Computed values

We ran HSE12s on manganese zinc gallium germanide (Mn$_{2}$ZnGaGe$_{2}$) [Cmcm] and found that its calculated electronic band gap is 0.00 eV.
We ran DFT-PBEsol on LaAuSi2 [R-3m] (remark: without LO-TO splitting) and found that its highest-frequency Γ mode without LO–TO splitting is 277 cm⁻¹.
We ran hybrid DFT (HSE06) on L12 FePt3 [Pm-3m] (-1.5% uniaxial strain along [110]) (remark: not the ground state) and found that its lowest zone-center optical phonon frequency (negative if imaginary) is 112.5 cm⁻¹.
When InSb3STeSe4 [Cm] is calculated with rVV10, the highest phonon frequency at q = 0 for the cell used in the calculation is 205.2 cm⁻¹ and the ΔE$_{mix}$ vs. Cm InSb$_{3}$STe$_{5}$ and Cm InSb$_{3}$SSe$_{5}$ is -0.048 meV atom⁻¹.
We ran PET-MAD-S 1.6 (machine-learned potential) on intermetallic ScAu$_{4}$Sn [F-43m] and found that its isotropic shear modulus μ (Hill approximation) is 14.21 GPa, its aggregate Young's modulus Y (VRH) is 40.79 GPa, its elastic stiffness c11 is 113.9 GPa, its elastic stiffness c12 is 99.33 GPa, its elastic stiffness c44 is 22.18 GPa and its highest phonon frequency at q = 0 for the cell used in the calculation is 223.4 cm⁻¹.
When Hf$_{6}$N$_{2}$O [P-31m] is calculated with DFT (r2SCAN), the lowest zone-center optical phonon frequency (negative if imaginary) is 101.8 cm⁻¹.
We ran SevenNet-l3i5 (machine-learned potential) on SrBiS$_{2}$Cl [C2/m] and found that its average volume per atom is 29.7 Å3/atom.
We ran DFT-PBEsol on hafnium tantalum nitride (Hf$_{3}$TaN) [Pm-3m] and found that its incompressibility is 182 GPa.
We ran optB86b-vdW on L12 TiPt3 [Pm-3m] and found that its average volume per atom is 15.1 Å3/atom. Measurements on TiPt3 (Pm-3m) find a volume of 14.80 Å³/atom (diffraction).
We ran DFT (r2SCAN) on barium strontium calcium sulfide (Ba$_{3}$SrCa$_{2}$S$_{6}$) [Cm] and found that its avg. distance from Ba to its 6 NNs is 3.150 Å and its avg. distance from Sr to its 6 NNs is 3.056 Å.
We ran DD-r2SCANH on Mg$_{2}$GeO$_{4}$ [Fd-3m] (+1% isotropic strain within the (001) plane) and found that its calculated lowest direct bandgap is 6.949 eV. When Mg2GeO4 (spinel, Fd-3m) is measured, the optical gap is 5.1 eV (film, spectroscopic ellipsometry).
When Cs4HFBr2 [P2/m] is calculated with r2SCAN+D3(BJ), the calculated electronic band gap is 3.65 eV.
When silver lead fluoride (AgPbF$_{6}$) [P-1] is calculated with DFT-PBEsol, the electronic DOS in a window of about ±0.2 eV centered on the Fermi energy is 0.495 states/eV per atom.
We ran r2SCAN+SOC on intermetallic Ir$_{6}$Cd$_{3}$Al$_{2}$Ga [Cmmm] and found that its formation enthalpy is -0.33 eV per atom.
We ran DFT-PBEsol on GaAl$_{2}$P$_{2}$Sb [I-4m2] and found that its Debye temperature Θ$_{D}$ from the average sound velocity is 379.4 K.
When iron copper sulfide (FeCu$_{4}$S$_{4}$) [I-42m] (under 4.5 GPa pressure) is calculated with WC, the electronic DOS in a window of about ±0.2 eV centered on the Fermi energy is 0.316 states/eV per atom, the spin polarization around the Fermi energy is 90.29 % and the largest on-site spin moment is 2.893 μ_B.